Simulation summary

Q: What does CHGNet 0.3.0 (machine-learned potential) give for rhombohedral aluminium carbide ((0001) in-plane biaxial strain of +3%)?
A: The mean atomic volume is 12 Å³/atom.
Measurements on unstrained Al4C3 (R-3m) find a volume of 11.42 Å³/atom (diffraction).